formula  space group  functional  compression modulus [GPa]  experiment
Ba4Te2I3  P-3m1  r2SCAN meta-GGA  13  -
HfRe2Ta  Fm-3m, #225  r2SCAN meta-GGA  258  -
GeIrTi  Pnma, #62  r2SCAN meta-GGA  205  -
Nb3Te4  P63/m  r²SCAN+rVV10  66  bulk modulus 70 GPa (synchrotron powder X-ray diffraction in a diamond anvil cell)